{"formula": "tetragonal sodium tetrathiophosphate", "sg": "P4̄2₁c", "xc": "DFT-r2SCAN", "highest phonon at Γ with LO-TO splitting [cm⁻¹]": 562}
{"formula": "tetragonal TlSe", "sg": "I4/mcm", "experimental value": "volume = 28.02 Å³/atom (diffraction)", "xc": "OFR2", "volume [Å³/atom]": 28.0}
{"formula": "skutterudite Ru₄LaSb₁₂", "xc": "SCAN", "formation energy [eV/atom]": -0.44}
{"formula": "YAuGe", "sg": "P63mc", "experimental value": "a = 4.406, c = 7.301 Å (single crystal, 295 K, single-crystal X-ray diffraction)", "xc": "revPBE", "lattice constant a [Å]": 4.495, "lattice constant c [Å]": 7.423}
{"formula": "europium (Eu)", "sg": "Im3̄m", "xc": "rVV10", "remark": "in its own antiferromagnetic order", "net magnetic moment [μB/atom]": 0.00}
{"formula": "cubic potassium trifluoromanganate", "experimental value": "a = 4.19 Å (perovskite, cubic or pseudocubic perovskite cell)", "xc": "revTPSS", "lattice constant a [Å]": 4.205}
{"formula": "thiospinel iron thiochromite", "experimental value": "formation enthalpy = -488.4 kJ/mol (powder, 298.15 K, solid-state galvanic cell EMF)", "xc": "PBE+D3", "remark": "D3 may have made this false", "formation energy [eV/atom]": -0.75}
{"formula": "B2 nickel monoaluminide", "experimental value": "volume = 11.96 Å³/atom (diffraction)", "xc": "DFT-r2SCAN", "volume [Å³/atom]": 11.8}